Simulation summary

The (11-20) surface of wurtzite aluminum phosphide (film 5.8 angstroms in thickness) was studied in DFT (PBEsol), where its calculated lowest direct bandgap equals 1.478 eV. In the lab, bulk AlP (F-43m) shows a smallest direct gap of 3.55 eV (300 K).

Within DFT-LDA, CdSb-type zinc monoantimonide is found to have a calculated lowest direct bandgap of 0.427 eV.

The (1 1 0) surface of alpha-copper indium diselenide (film 8.2 angstroms in thickness) was studied in DFT (PBE), where its calculated lowest direct bandgap equals 0.702 eV. Experiment gives bulk CuInSe2 (chalcopyrite, I-42d) a band gap of 1.02 eV.

zinc-blende AlAs (space group F-43m) was studied in HSE06@PBE, where its calculated lowest direct bandgap equals 2.773 eV. When it is measured, the smallest direct gap is 3.0 eV (approximate).

Within DFT-LDA, the (11-20) surface of NaTaO3 (space group R3c) (11.0 Å film) is found to have a calculated lowest direct bandgap of 2.947 eV. As measured, bulk NaTaO3 (Pnma) has an optical gap of 4.0 eV (at room temperature, from the onset of optical absorption).

Within optB88-vdW, a sheet of AlSe (space group C2/m) (4 layers) is found to have a calculated lowest direct bandgap of 2.448 eV.

The (1 1 1) surface of silicon (slab thickness 12.6 Å, H-passivated) was studied in DFT (PBE), where its calculated lowest direct bandgap equals 1.651 eV. When bulk Si (Fd-3m) is measured, the smallest direct gap is 3.4 eV (300 K).

The (11-20) surface of strontium nitride fluoride (space group R-3m, no. 166) (film 5.7 angstroms in thickness) was studied in DFT (PBE) (remark: doubtful: the gap is so narrow that the bands may be crossed or inverted), where its calculated lowest direct bandgap equals 0.177 eV.

A sheet of W2S3Se (space group Pmc21) (2 layers) was studied in HSEsol, where its calculated lowest direct bandgap equals 1.950 eV.

NiPdCs$_{4}$Sb$_{4}$ (space group C2/m, no. 12) was studied in HSEsol, where its calculated lowest direct bandgap equals 1.382 eV.

Within PBE0@PBE, Y$_{2}$Si$_{3}$N$_{4}$O$_{3}$ melilite is found to have a calculated lowest direct bandgap of 5.630 eV.

The (1 1 0) surface of TlCsClI (space group P4mm, no. 99) (film 3.4 angstroms in thickness) was studied in WC, where its calculated lowest direct bandgap equals 2.953 eV.

An ultrathin sheet of SSb2SeTe (space group R3m, no. 160) (2 ML) was studied in HSE06@PBE, where its calculated lowest direct bandgap equals 0.897 eV.

Within DFT-LDA, the (1 1 0) surface of ordered Ge$_{0.5}$Si$_{0.5}$O$_{2}$ (space group C222$_{1}$, no. 20) (film 5.1 angstroms in thickness) is found to have a calculated lowest direct bandgap of 4.001 eV.

Within r2SCAN+D3(BJ), cesium hexafluoroantimonate (space group R-3, no. 148) is found to have a calculated lowest direct bandgap of 6.296 eV.

Within DFT (PBEsol), a (11-20) thin film of ordered GaP$_{0.5}$Sb$_{0.5}$ (with a thickness of about 8 Å) is found to have a calculated lowest direct bandgap of 1.233 eV.

A (100) thin film of BiMgK (around 7 Å in thickness, indices relative to the ordered structure's axes, outermost K exchanged for Tl) was studied in HSE06 hybrid DFT, where its calculated lowest direct bandgap equals 0.613 eV.

Within DFT (PBEsol), pyrite-type ruthenium diselenide is found to have a calculated lowest direct bandgap of 0.547 eV.

Within HSE06@PBE, the (001) surface of rock-salt NaBr (space group Fm-3m) (5.9 Å film) is found to have a calculated lowest direct bandgap of 5.490 eV. In the lab, bulk NaBr (NaCl structure, Fm-3m) shows a band gap of 7.5 eV.

Within DFT (PBEsol), the (0001) surface of hexagonal diamond tin (slab thickness 3.8 Å, H-passivated) is found to have a calculated lowest direct bandgap of 0.682 eV. Experiment gives bulk Sn (α (gray tin), Fd-3m) a band gap of 0.0 eV (zero-gap).

Within HSE06@PBE, a (110) thin film of barium chloride (with a thickness of about 10 Å) is found to have a calculated lowest direct bandgap of 6.031 eV.

A 2D sheet of antimony telluride (space group R-3m, no. 166) (layer count 1) was studied in PBE+D3(BJ), where its calculated lowest direct bandgap equals 0.973 eV.

Within DFT (PBEsol), the (11-20) surface of GaAl2PAs2 (space group P3m1) (7.9 Å film) is found to have a calculated lowest direct bandgap of 1.354 eV.

Within r2SCAN+rVV10, a sheet of 6H-CdI2 (space group P-3m1) (3 layers) is found to have a calculated lowest direct bandgap of 2.777 eV. When CdI2 (P63mc) is measured, the smallest direct gap is 3.8 eV (at an unstated temperature, by optical reflectivity, on a single crystal).

The (11-20) surface of SnSi3C4 (space group P3m1) (8.0 Å film) was studied in HSE06 hybrid DFT, where its calculated lowest direct bandgap equals 1.331 eV.

Within PBE0, InGa2PAs2 (space group P3m1) is found to have a calculated lowest direct bandgap of 1.184 eV.

The (1 1 0) surface of Rb$_{2}$Se$_{3}$ (space group Cmc2$_{1}$, no. 36) (film 18.7 angstroms in thickness) was studied in DFT (PBE), where its calculated lowest direct bandgap equals 0.850 eV.

Within HSEsol, the (11-20) surface of ordered Ga$_{0.5}$Al$_{0.5}$As$_{0.5}$Sb$_{0.5}$ (space group P3m1, no. 156) (film 6.3 angstroms in thickness) is found to have a calculated lowest direct bandgap of 1.465 eV.

The (0 0 1) surface of La$_{2}$SO$_{6}$ (space group C2/c, no. 15) (film 16.1 angstroms in thickness) was studied in DFT-LDA, where its calculated lowest direct bandgap equals 4.269 eV. In the lab, bulk La2SO6 (monoclinic, C2/c) shows a band gap of 5.3 eV.

Within HSE06@PBE, the (1 0 0) surface of tetragonal lanthanum oxychloride (space group P4/nmm, no. 129) (film 4.1 angstroms in thickness) is found to have a calculated lowest direct bandgap of 7.127 eV.

The (11-20) surface of B$_{2}$NP (space group R3m, no. 160) (film 10.2 angstroms in thickness) was studied in HSEsol (remark: doubtful: the step to a band edge, which was taken from another method's bands, may not hold here), where its calculated lowest direct bandgap equals 1.548 eV.

Within PBE0, ordered Zr$_{0.25}$Ti$_{0.75}$O$_{2}$ (space group Cmmm, no. 65) is found to have a calculated lowest direct bandgap of 4.350 eV.